FeHfO3 (space group R-3) by PBE → calculated band-gap energy 0.00 eV
C1 Cr2 N1 Nb2 (space group P4mm, No. 99) by PBE (remark: doubtful: it includes the strain energy of another functional's geometry) → E_f -0.55 eV atom⁻¹
H1 Lu1 O2 (space group Pa-3, No. 205) by PBEsol → crystallographic density Dx 8.650 g/cm^3, average nearest-neighbour interatomic distance 1.474 angstrom, lattice constant a 5.425 angstrom, ⟨dNN⟩ (Lu site, 6-fold coordination) 2.242 angstrom
C6 Ta5 Ti1 (space group Cmmm, No. 65), under uniaxial strain of -0.75% in the [100] direction by PBEsol → calculated band-gap energy 0.00 eV
Ba1 O6 Pb1 Sn2 (space group P4/mmm, No. 123), +1% strain along [001], no Poisson relaxation by WC → CBM effective mass 0.19 m_e
C1 F1 K1 O3 Sr1 (space group P-6m2, No. 187) by PBE0@PBE → calculated Eg^dir 6.618 eV; vs measured: optical gap = 6.36 eV (single crystal, UV transmission cut-off wavelength)
Pb2FeTaO6 (space group Fm-3m), spins ferromagnetic by PBEsol → net magnetization 0.10 μB per atom
Ge1 O8 Ti3 (space group Pm, No. 6), +2% strain along [010], no Poisson relaxation by PBEsol (remark: doubtful) → CBM effective mass 1.47 m_e
Nb1 O6 Sn2 Zr1 (space group R3m, No. 160) by PBE (remark: doubtful: it includes the strain energy of another functional's geometry) → E_f -2.17 eV atom⁻¹
N3 Ti2 Zr1 (space group Cmcm, No. 63) by PET-OMat-S (machine-learned potential) → G_VRH 134.7 GPa, Young's modulus (Voigt–Reuss–Hill average) 342.6 GPa, maximum phonon frequency at Γ (simulation cell) 580.7 1/cm, energy relative to the ordered I4/mmm structure 3.345 meV atom⁻¹, Poisson's ratio (Hill) 0.272, polycrystalline longitudinal sound velocity 8.471 km s⁻¹
SiAl7 (space group P4/mmm) by PET-OMat-S (machine-learned potential) → E_f 0.04 eV atom⁻¹
Nb2Ru3Ag (space group R-3m) by PET-OMat-S (machine-learned potential) → volume per atom 16.1 Å^3/atom
Sb2O3 (space group Fdd2) by r2SCAN+D3(BJ)-ATM (remark: doubtful: it relaxed to a cell whose proportions differ from the given one's by over 8%) → volume per atom 21.0 Å^3/atom; vs measured: Sb2O3 (Fd-3m): volume = 17.10 Å³/atom (diffraction)
Al7 P3 Sb4 (space group Imm2, No. 44) by PBE → E_f -0.30 eV atom⁻¹
B2 TiAu by PBEsol → volume per atom 16.7 Å^3/atom; vs measured: volume = 17.23 Å³/atom (diffraction)
rutile TiO2 (space group P42/mnm), +1% biaxial strain in the (001) plane by r2SCAN+D3(BJ) (remark: without LO-TO splitting) → ω_max(Γ) 802 1/cm; vs measured: unstrained TiO2 (rutile, P42/mnm): highest zone-centre phonon = 826 cm⁻¹ (B2g, highest Raman-active mode)
Ge2 S1 Se1, 2D sheet, isotropic in-plane strain of +4% by r2SCAN+rVV10 → ionization potential (IP) 5.09 eV
TeBr2 (space group P42/mnm), on the lattice of TeI2 by rev-vdW-DF2 → hole effective mass (harmonic mean over directions) 0.798 m_e
rutile molybdenum dioxide, initially in the rutile phase by PBE → net magnetization 0.67 μB per atom
magnesium sulfide (MgS) (space group P6_3mc, No. 186) by HSE06 → calculated Eg^dir 4.566 eV
Pb2FeCoO6 (space group Fm-3m), at 12 GPa by PBE → net magnetization 0.41 μB per atom
rutile-type zirconia (space group P4_2/mnm, No. 136), (001) in-plane biaxial strain of +3.6% by PET-MAD-S 1.6 (machine-learned potential) → lowest q = 0 optical phonon frequency ν_opt (minus sign if imaginary) 124.7 1/cm
Al2 Bi1 O6 Y1 (space group P-3m1, No. 164) by r2SCAN → volume per atom 12.3 Å^3/atom
Cu3 N1 Pd1 (space group Pm-3m, No. 221), (110) in-plane biaxial strain of +3% by WC → calculated band-gap energy 0.00 eV
Al1 Ga1 In1 N3 (space group Cmc2_1, No. 36), P = 2.5 GPa by PBEsol → volume per atom 12.1 Å^3/atom
gallium phosphide (GaP) (space group Pa-3, No. 205) by PET-OMAD-S (machine-learned potential) → volume per atom 18.4 Å^3/atom; vs measured: GaP (F-43m): volume = 20.24 Å³/atom (diffraction)
sodium hexafluoroindate (Na3InF6) (space group Fm-3m, No. 225), P = 20 GPa by MACE-MPA-0+D3(BJ) (machine-learned potential) → lowest q = 0 optical phonon frequency ν_opt (minus sign if imaginary) -217.7 1/cm
Fe2N3 (space group P-3m1) by r2SCAN (remark: doubtful: it includes the strain energy of another functional's geometry) → E_f 0.21 eV atom⁻¹
As1 Ga2 In2 P3 (space group R3m, No. 160), under uniaxial strain of +3% in the [0001] direction by r2SCAN → elastic strain energy 8.618 meV atom⁻¹, σ (uniaxial, tension positive) 3.962 GPa
As1 Ni1 V1 (space group Pnma, No. 62) by PBE → E_f -0.40 eV atom⁻¹
Al4 In1 N5 (space group R-3m, No. 166), (0001) in-plane biaxial strain of -1.5% by PBEsol → hole effective mass (harmonic mean over directions) 0.650 m_e, elastic strain energy 8.485 meV atom⁻¹, average in-plane stress (tensile positive) -9.967 GPa
heazlewoodite-type trinickel diselenide, (0001) in-plane biaxial strain of -1% by LDA → lowest q = 0 optical phonon frequency ν_opt (minus sign if imaginary) 160.6 1/cm